Calculated properties

Q: What does PET-OMat-S (machine-learned potential) give for CoPtNi6 [Pmm2] (remark: without LO-TO splitting)?
A: The highest-frequency Γ mode without LO–TO splitting is 271 cm-1.

Q: What does DFT (PBE) give for CdZnSSe [P3m1] (+1% biaxial strain in the (0001) plane)?
A: The perpendicular strain ε_⊥ along the (0001) normal is -0.693 %.

Task: estimate the DFT (PBEsol) result for GaKO2 [P63/mmc].
Answer: calculated band-gap energy 0.94 eV

Task: estimate the DFT (PBEsol) result for L12 PdCu3 (-4.5% biaxial strain parallel to (001)).
Answer: calculated band-gap energy 0.00 eV
When unstrained PdCu3 (Fm-3m) is measured, the band gap is 0 eV (a metal, no gap).

Q: What does DFT (PBEsol) give for cubic perovskite potassium cadmium fluoride?
A: The mean atomic volume is 17.0 Å3/atom.
Experimentally, KCdF3 (Pnma) has a volume of 16.13 Å³/atom (diffraction).

Q: What does PBE+D3(BJ) give for ordered Zr0.5Ti0.5SSe [Pm] (-1.2% biaxial strain parallel to (100))?
A: The mean atomic volume is 20.7 Å3/atom.

Q: What does r2SCAN meta-GGA give for HgSnCO [R3m]?
A: The lowest zone-centre optic mode frequency (negative when imaginary) is 33.10 cm-1.

Q: What does r2SCAN meta-GGA give for Pt2AlO4 [Fd-3m] (remark: doubtful)?
A: The density of states within about 0.4 eV of the Fermi energy is 0.984 states/eV per atom.

Q: What does DFT (PBE) give for Zn3PAs [Cmme]?
A: The density of states within about 0.2 eV of the Fermi energy is 0.190 states/eV per atom.

Task: estimate the DFT (PBE) result for MgZnSn2O6 [R3] (+1.5% biaxial strain in the (0001) plane).
Answer: direction-averaged hole mass m_h (harmonic mean) 2.030 m₀

Task: estimate the r2SCAN meta-GGA result for cubic YSn3.
Answer: mean atomic volume 25.9 Å3/atom

Q: What does rev-vdW-DF2 give for boron phosphide [P-6m2] ((0001) biaxial strain, ε_∥ = +2%, ε_⊥ = 0)?
A: The conduction-band effective mass is 0.35 m₀.
When unstrained BP (zincblende, F-43m) is measured, the electron mass is 0.67 m_e (300 K).

Q: What does PBE+D3 give for MgSnO2 [P4mm]?
A: The conduction-band effective mass is 0.50 m₀.

Q: What does mBJ give for Cu2PbO2 [C2/c] (+3.38% shear strain between [001] and [010]) (remark: doubtful)?
A: The direction-averaged hole mass m_h (harmonic mean) is 2.358 m₀.

Task: estimate the r2SCAN+rVV10 result for ZnSnO2 [P4mm].
Answer: direction-averaged hole mass m_h (harmonic mean) 1.228 m₀

Q: What does DFT (PBEsol) give for ordered GeS1.25Te0.25Se0.5 [Cm]?
A: The density of states within about 0.4 eV of the Fermi energy is 0.281 states/eV per atom.